Calculated properties

| Formula | Symmetry | Case | Theory | Result | measured |
|---|---|---|---|---|---|
| CuAl2-type NiTa2 | No. 140 | -2% biaxial strain in the (100) plane | r2SCAN | cell length c 4.745 Å; mass density 15.40 g/cm^3; average nearest-neighbor distance 2.521 Å; minimum first-shell distance around Ta 2.596 Å; longest Ta bond length in the first coordination shell 3.346 Å; out-of-plane strain ε⊥ for the (100) orientation 1.862 % | unstrained NiTa2 (I4/mcm): a = 6.197, c = 4.86 Å (diffraction) |
| thallous hexafluorophosphate | No. 166 | - | GW (G₀W₀@PBEsol) | calculated lowest direct band-gap energy E_dir 9.624 eV | - |